formula; space group; case; theory; result; observed
Li2Si4O9; P-1; -; r²SCAN; magnetic moment 0.00 μB/atom; -
tetragonal LiCu2TaSe4; P-42m; -; HSE; calculated band gap 2.40 eV; -
RbK5Si12O27; P321; -; r2SCAN+rVV10; volume 17.0 Å³/atom; -
orthorhombic Zr3Co4Si4; Immm; -; r²SCAN; "shear modulus 116 GPa; Young's modulus 284 GPa"; -
GaAl3As4; P-43m; -; G₀W₀@r2SCAN (with r2SCAN's spin-orbit coupling added); "calculated least direct gap by G0W0 with spin-orbit coupling 2.27 eV; calculated excess of the least direct gap over the band gap by G0W0 with spin-orbit coupling 0.19 eV"; -
trigonal Rb4Sc3Sb3Se8; P-3m1; -; r2SCAN+rVV10; formation energy -1.37 eV/atom; -
orthorhombic Ti3InGa2; Pmma; -; r²SCAN; volume 16.6 Å³/atom; -
hexagonal Sc3Ni2Si2I; P6_3/mmc; -; r²SCAN; formation energy -0.90 eV/atom; -
trigonal SiCH2; P3m1; -; HSE; calculated band gap 5.02 eV; -
rhombohedral KAlO2 (potassium metaaluminate); R-3m; -; r²SCAN; "shear modulus 87 GPa; Young's modulus 216 GPa"; -
RbGaH3; P21/c; -; r2SCANh; calculated band gap 4.59 eV; -
tetragonal Pt12Si5P; P4/mmm; (001) facet; the study of adsorption in HSE06+D4 (starting from r2SCAN's structures); "adsorption energy of H by HSE06+D4 -0.53 eV; adsorption energy of S by HSE06+D4 -0.57 eV; adsorption energy of H less that of S by HSE06+D4 0.03 eV"; -
orthorhombic Mn5AlB6; Pmmm; -; r²SCAN; volume 8.8 Å³/atom; -
cubic TiC53; F-43m; (110) facet; r²SCAN; surface energy 3.45 J/m2; -
orthorhombic Rb2GeO3; Cmc2_1; non-spin-polarized; HSE; volume 20.3 Å³/atom; Rb2GeO3 (P21/c): volume 19.72 Å³/atom (diffraction)
rhombohedral Ca4Ag4BAs3S12; R3; P_S; the study of a defect (r2SCAN, along one configuration coordinate); "room-temperature width of the acceptor's emission band 0.40 eV; defect's Huang-Rhys factor 15.1"; -